DFT (PBEsol) gives cubic Laves phase MgCu₂ a D(E) averaged from about 0.4 eV below to about 0.4 eV above EF of 0.380 states/eV per atom. DFT (PBE) gives the (10-10) surface of L11 NiCu (space group R-3m) (5.8 Å film) an average nearest-neighbor distance of 2.451 Å, a separation of the film's two opposite outermost atomic planes of 4.885 Å and a minimum interatomic distance of 2.382 Å. DFT (LDA) predicts that the (110) B2 FeCo surface (8.0 Å film) (remark: doubtful: it includes the strain energy of another functional's geometry) has a γ_surf of 2.88 J/m². MACE-MPA-0+D3(BJ) (machine-learned potential) predicts that ZrPdSn (space group F4̄3m) has a volume of 21.0 Å³ per atom. As measured, it has a volume of 21.05 Å³/atom (diffraction). DFT (r2SCAN) predicts that pyrargyrite (silver thioantimonite) has an a of 10.92 Å and a lattice constant c of 9.285 Å. Measurements on it find a = 11.052, c = 8.718 Å (299 K, powder XRD). HSE06@PBE predicts that ordered W₀.₅Mo₀.₅S₂ (space group Cm) has a calculated band-gap energy of 1.31 eV. Experimentally, W0.5Mo0.5S2 (alloy, P63/mmc) has a band gap of 1.4 eV (photoluminescence at ambient conditions). DFT (LDA) predicts that a (110)-oriented film of RuNiSi₂ (about 8 Å thick, with Co for the outermost Ru) has a D(E) averaged from about 0.2 eV below to about 0.2 eV above EF of 0.534 states/eV per atom. DFT (r2SCAN) gives Ga₃BP₄ (space group P4̄3m) a CBM effective mass of 0.27 m0.